Simulation summary

Calculations on AgBiBr4 [P2/m] (at 1 GPa) with PET-OMat-S (machine-learned potential) yield a volume of 32.1 Å^3/atom.
With EAM (force field), we obtain for CoAg2Cu [Ama2] a volume of 14.6 Å^3/atom.
With GGA-PBE, we obtain for Pb4HgS4Se [Cm] a volume of 27.5 Å^3/atom.
Calculations on CoNiGeSi [Pm] (-0.8% uniaxial strain along [100]) with GGA-PBEsol yield a volume of 12.3 Å^3/atom.
Calculations on wurtzite GaP (-0.75% (0001) biaxial strain) with r²SCAN yield a volume of 20.0 Å^3/atom. As measured, unstrained GaP (F-43m) has a volume of 20.24 Å³/atom (diffraction).
Calculations on Hf2ZrV2O10 [R3m] with PET-OMat-S (machine-learned potential) yield a volume of 10.3 Å^3/atom.
With GGA-PBEsol, we obtain for CdS [P3m1] a volume of 24.4 Å^3/atom. In experiments on CdS (F-43m), the volume is 24.81 Å³/atom (diffraction).
With SevenNet-0 (machine-learned potential), we obtain for Fe8CuNi3 [P-3m1] a volume of 11.6 Å^3/atom.